Calculated properties

Formula	Space group	experimental value	Functional	Result
Cd6Cs4S9	P1	-	DFT (r2SCAN)	calculated lowest direct bandgap 2.23 eV
Zn5O4F2	Cm	-	DFT (r2SCAN)	calculated lowest direct bandgap 1.08 eV
Ag6SO8SeF2	F-43m	-	hybrid DFT (HSE06)	calculated lowest direct bandgap 2.28 eV; calculated band gap with SOC 1.83 eV
Ba4Sn3O10	I4/mmm	-	hybrid DFT (HSE06)	calculated lowest direct bandgap 3.50 eV; calculated band gap with SOC 3.22 eV; density 6.96 g/cm3; E_compound − E_competing phases 0 meV/atom
Mg2BaN2	P-3m1	-	hybrid DFT (HSE06)	calculated lowest direct bandgap 2.28 eV; calculated band gap with SOC 1.92 eV
Al2Se3	Cc	band gap 3.1 eV (α, monoclinic), band gap 3.1 eV	hybrid DFT (HSE06)	calculated lowest direct bandgap 2.92 eV; calculated band gap with SOC 2.88 eV
CaSb2Br2	R-3m	-	hybrid DFT (HSE06)	calculated lowest direct bandgap 2.08 eV; calculated band gap with SOC 1.72 eV
AlIn4As5	R3m	-	hybrid DFT (HSE06)	calculated lowest direct bandgap 0.68 eV; calculated band gap with SOC 0.56 eV; density 5.23 g/cm3; E_compound − E_competing phases 18 meV/atom